{"formula": "SnHgS2", "sg": "R-3m", "xc": "PET-OMat-S (machine-learned potential)", "single-crystal elastic constant C11 [GPa]": 74.77, "single-crystal elastic constant C12 [GPa]": 53.80, "single-crystal elastic constant C13 [GPa]": 45.67, "single-crystal elastic constant C33 [GPa]": 79.44, "single-crystal elastic constant C44 [GPa]": 0.92}
{"formula": "monoclinic ZrO2", "sg": "P21/c", "experiment": "volume = 11.74 Å³/atom (diffraction)", "xc": "DFT (PBEsol)", "volume per atom [Å^3/atom]": 11.6}
{"formula": "ordered Zr0.5Ti0.5O2", "sg": "I-4m2", "experiment": "Zr0.5Ti0.5O2 (alloy, Pbcn): band gap = 3.65 eV (diffuse reflectance at room temperature)", "xc": "r2SCANh+SOC", "theoretical bandgap energy [eV]": 3.46}
{"formula": "ordered In0.6Ga0.4As", "sg": "Imm2", "xc": "PET-OMAD-S (machine-learned potential)", "polycrystalline transverse sound velocity [km s⁻¹]": 2.262, "Debye temperature (elastic) [K]": 253.6}
{"formula": "Al2InNSb2", "sg": "Imm2", "xc": "PET-MAD-S 1.6 (machine-learned potential)", "minimum optical phonon frequency ω_min at the Γ point (imaginary modes negative) [cm⁻¹]": 71.91}
{"formula": "monoclinic Ga2O3", "case": "under biaxial strain of -1.5% in the (010) plane", "experiment": "unstrained Ga2O3 (C2/m): volume = 10.44 Å³/atom (273 K, diffraction)", "xc": "PET-OMAD-S (machine-learned potential)", "volume per atom [Å^3/atom]": 10.4}
{"formula": "GaZnMg6", "sg": "I4/mmm", "xc": "DFT (PBEsol)", "K0 [GPa]": 41}
{"formula": "Co5PtCu6", "sg": "P-62m", "xc": "MACE-MPA-0 (machine-learned potential)", "Voigt–Reuss–Hill shear modulus [GPa]": 70.84, "VRH Young's modulus [GPa]": 187.4, "highest phonon frequency at q = 0 for the cell used in the calculation [cm⁻¹]": 242.9, "enthalpy of mixing ΔH_mix from the P63/mmc end members CoCu and PtCu [meV atom⁻¹]": -0.841, "ν_VRH": 0.323, "vL (polycrystal) [km s⁻¹]": 5.178}
{"formula": "In3Al4As7", "sg": "R3m", "xc": "DFT (PBEsol)", "K0 [GPa]": 64}
{"formula": "Ta2MoC2Si", "sg": "I4mm", "xc": "DFT (PBEsol)", "in-plane ρλ product [10⁻¹⁶ Ω m²]": 9.378, "out-of-plane (c-axis) ρλ product [10⁻¹⁶ Ω m²]": 73.80, "ν_VRH": 0.273, "vL (polycrystal) [km s⁻¹]": 6.014, "polycrystalline transverse sound velocity [km s⁻¹]": 3.358, "Debye temperature (elastic) [K]": 471.1}
{"formula": "argutite (GeO2)", "case": "[001]–[110] shear strain: +1.5%", "xc": "SevenNet-l3i5+D3(BJ) (machine-learned potential)", "minimum optical phonon frequency ω_min at the Γ point (imaginary modes negative) [cm⁻¹]": 146.9}
{"formula": "HgSe", "sg": "P3221", "case": "-0.75% [1-100] uniaxial strain", "experiment": "unstrained HgSe (cubic, F-43m): density = 8.21 g/cm³ (298 K)", "xc": "HSE06 hybrid DFT", "unit-cell edge length a [Å]": 4.513, "c lattice constant [Å]": 9.938, "density [g/cm³]": 7.909, "average nearest-neighbor distance ⟨dNN⟩ [Å]": 2.486, "shortest Se–neighbor distance in the first coordination shell [Å]": 2.486, "maximum first-shell Se–neighbour separation r_max [Å]": 2.487}
{"formula": "B33 NiHf", "experiment": "formation enthalpy = -96.7 kJ/mol (by direct synthesis calorimetry)", "xc": "DFT (PBEsol)", "formation energy from the elements [eV atom⁻¹]": -0.51}
{"formula": "SnSi5", "sg": "I-4m2", "case": "on the lattice of GeSi5", "xc": "HISS", "theoretical Eg (direct) [eV]": 0.923}
{"formula": "half-Heusler PtTiGe", "case": "under biaxial strain of +3% in the (110) plane", "xc": "DFT (PBEsol)", "remark": "without LO-TO splitting", "highest phonon wavenumber at q = 0 (without LO–TO splitting) [cm⁻¹]": 240}
{"formula": "ScInAu2Se3S", "sg": "P1", "xc": "r2SCAN+SOC", "remark": "doubtful: it includes the strain energy of another functional's geometry", "formation energy from the elements [eV atom⁻¹]": -0.75}
{"formula": "GeSb", "sg": "Fm-3m", "xc": "DFT (PBEsol)", "mean density of states in a window of roughly ±0.2 eV centred on EF [states/eV per atom]": 0.488, "intraband plasma frequency ωp (isotropic average) [eV]": 11.12, "mean ρ0 × λ over crystal directions [10⁻¹⁶ Ω m²]": 6.161}
{"formula": "Al3NiAg2", "sg": "P4/mmm", "xc": "HSE12s", "remark": "without LO-TO splitting", "highest phonon wavenumber at q = 0 (without LO–TO splitting) [cm⁻¹]": 332}
{"formula": "pyrargyrite Ag3SbS3", "experiment": "volume = 21.91 Å³/atom (diffraction)", "xc": "DFT (PBEsol)", "volume per atom [Å^3/atom]": 21.3}
{"formula": "ordered Cs0.5K0.5LiTe", "sg": "P4mm", "xc": "PET-OMAD-S+D3(BJ) (machine-learned potential)", "volume per atom [Å^3/atom]": 29.5}
{"formula": "CaRbAt3", "sg": "P63/mmc", "case": "in the unit cell of CsCaAt3", "xc": "r2SCAN meta-GGA", "average nearest-neighbor distance ⟨dNN⟩ [Å]": 3.447, "mean bond length between the Rb site and its 12 nearest neighbours [Å]": 4.463}
{"formula": "PtCoSi2", "sg": "Pmn21", "xc": "r2SCAN meta-GGA", "mean density of states in a window of roughly ±0.2 eV centred on EF [states/eV per atom]": 0.166}
{"formula": "Ga4BAs5", "sg": "I-4", "xc": "DFT (PBEsol)", "hole effective mass mh* harmonically averaged over directions [m0]": 0.126, "Voigt–Reuss–Hill shear modulus [GPa]": 52.28, "VRH Young's modulus [GPa]": 128.6, "single-crystal elastic constant C11 [GPa]": 138.3, "single-crystal elastic constant C12 [GPa]": 43.84}
{"formula": "Zn4BeS4Te", "sg": "R3m", "case": "-1.2% [11-20] uniaxial strain", "xc": "r2SCAN meta-GGA", "minimum optical phonon frequency ω_min at the Γ point (imaginary modes negative) [cm⁻¹]": 37.63}
{"formula": "Sn2HfS5Se", "sg": "Cm", "xc": "rVV10", "Voigt–Reuss–Hill shear modulus [GPa]": 19.31, "VRH Young's modulus [GPa]": 48.90, "ν_VRH": 0.266}
{"formula": "Ni5Zr", "sg": "Cmmm", "case": "+1.6% [010] uniaxial strain", "xc": "PET-OMAD-S (machine-learned potential)", "volume per atom [Å^3/atom]": 11.9}
{"formula": "Nb2AlC2", "sg": "Immm", "case": "in the unit cell of ZrNb2C2", "xc": "HSE06 hybrid DFT", "remark": "without LO-TO splitting", "highest phonon wavenumber at q = 0 (without LO–TO splitting) [cm⁻¹]": 573}
{"formula": "ZrLu3", "sg": "Pm-3m", "xc": "MACE-MPA-0 (machine-learned potential)", "remark": "without LO-TO splitting", "highest phonon wavenumber at q = 0 (without LO–TO splitting) [cm⁻¹]": 91}
{"formula": "Pd3VSe4", "sg": "P-43m", "case": "in the unit cell of VNi3Se4", "xc": "HSE06 hybrid DFT", "remark": "without LO-TO splitting", "highest phonon wavenumber at q = 0 (without LO–TO splitting) [cm⁻¹]": 288}
{"formula": "ordered In0.5Ga0.5Se0.5Te0.5", "sg": "P3m1", "case": "under biaxial strain of -1.5% in the (0001) plane", "xc": "MACE-MPA-0+D3(BJ) (machine-learned potential)", "strain energy [meV atom⁻¹]": 3.215, "avg. in-plane stress (+ = tension) [GPa]": -1.175}
{"formula": "CS2", "sg": "R-3c", "case": "under 4 GPa", "xc": "B3PW91", "theoretical Eg (direct) [eV]": 3.530}
{"formula": "Ta5VN6", "sg": "P-6", "xc": "HSE06 hybrid DFT", "remark": "doubtful: it includes the strain energy of another functional's geometry", "formation energy from the elements [eV atom⁻¹]": -1.25}